Crystal & Symmetry & Theory & Formation energy [eV per atom] & expt. \\
\hline
ZrTiO4 & Pnc2 & SevenNet-0 (machine-learned potential) & -3.20 & ZrTiO4 (alloy, Pbcn): formation enthalpy = -2024 kJ/mol (298 K, oxide-melt solution calorimetry) \\